First-principles data

r2SCAN+rVV10 predicts that Ni4In [Imma] has an atomic volume of 12.2 Å^3/atom.
r²SCAN predicts that SrMgAg2Au3 [C2] has an atomic volume of 20.3 Å^3/atom.
LDA gives GeAs4STe6 [P-3m1] an atomic volume of 25.8 Å^3/atom.
r2SCAN+D3(BJ)-ATM gives C18H4Cl4As4S4 [P-1] an atomic volume of 16.1 Å^3/atom.
PBEsol gives TiPt8 [I4/mmm] (-0.5% uniaxial strain along [001]) an atomic volume of 14.9 Å^3/atom. In the lab, unstrained TiPt8 (I4/mmm) shows a volume of 14.96 Å³/atom (diffraction).
PBEsol gives FeCo5Li2 [I4/mmm] (-2.4% uniaxial strain parallel to [100]) an atomic volume of 10.7 Å^3/atom.
PBEsol gives alpha-silver gallium oxide an atomic volume of 11.9 Å^3/atom. Experimentally, AgGaO2 (Pna21) has a volume of 13.59 Å³/atom (293 K, diffraction).
MS1 gives SnSe [P-6m2] an atomic volume of 27.1 Å^3/atom. In the lab, SnSe (Fm-3m) shows a volume of 27.27 Å³/atom (diffraction).
PBEsol gives Ni2Mo3O8 [P63mc] (biaxial ε_∥ = -1%, (0001) plane) (remark: doubtful: this method may have relaxed the cell to another structure than the given one) an atomic volume of 10.9 Å^3/atom.
LDA gives ScAl2Ga6 [P6/mmm] an atomic volume of 16.8 Å^3/atom.
PBEsol predicts that Na2AlNiO4 [P2/m] (remark: not the ground state) has an atomic volume of 9.6 Å^3/atom.
MACE-MPA-0 (machine-learned potential) gives Nb7C2N5 [Immm] (Immm site ordering, fraction of unlike pairs = 29%) an atomic volume of 11.2 Å^3/atom.
r2SCAN+rVV10 predicts that Cr2OSBr2 [Pmmn] (pressure: 0.5 GPa) has an atomic volume of 19.8 Å^3/atom.
OFR2 gives L12 Pt3In [Pm-3m] (-1.6% uniaxial strain parallel to [110]) an atomic volume of 15.9 Å^3/atom. In the lab, unstrained Pt3In (Pm-3m) shows a volume of 15.86 Å³/atom (diffraction).
r²SCAN predicts that Sc2Cu [I4/mmm] has an atomic volume of 20.1 Å^3/atom.
r²SCAN gives Sn4Cd2S3Se3 [C2/m] (pressure: 6 GPa) an atomic volume of 22.6 Å^3/atom.
r²SCAN gives Y4Zn4AlPb [P4/m] (biaxial ε_∥ = -1.6%, (100) plane) an atomic volume of 21.9 Å^3/atom.
PBEsol predicts that Pb4SSeTe2 [Imm2] has an atomic volume of 30.4 Å^3/atom.
PBEsol predicts that ordered CdS0.5Te0.5 [R3m] (R3m site ordering, fraction of unlike pairs = 38%) has an atomic volume of 29.3 Å^3/atom.
r²SCAN gives La3GeN [Pm-3m] an atomic volume of 25.4 Å^3/atom.
r²SCAN gives vanadium dioxide [Pbcn] an atomic volume of 9.7 Å^3/atom. Measurements on VO2 (P21/c) find a volume of 9.84 Å³/atom (diffraction).
PBEsol predicts that Ta3Co2 [I4/mmm] has an atomic volume of 14.7 Å^3/atom.
PET-OMAD-S (machine-learned potential) predicts that tetragonal CaTiO3 [I4/mcm] (+0.8% uniaxial strain along [100]) has an atomic volume of 11.1 Å^3/atom. Experimentally, unstrained CaTiO3 (I4/mcm) has a volume of 11.76 Å³/atom (298 K, diffraction).
rVV10 gives C2N4O4Te3 [C2/c] an atomic volume of 17.3 Å^3/atom.